At the LDA level, MgZn3O4 in P3m1 (-1% uniaxial strain along [0001]) shows a theoretical band-gap energy of 1.2 eV. In the lab, MgZn3O4 (alloy, P63mc) shows a band gap of 3.83 eV (film, optical absorption).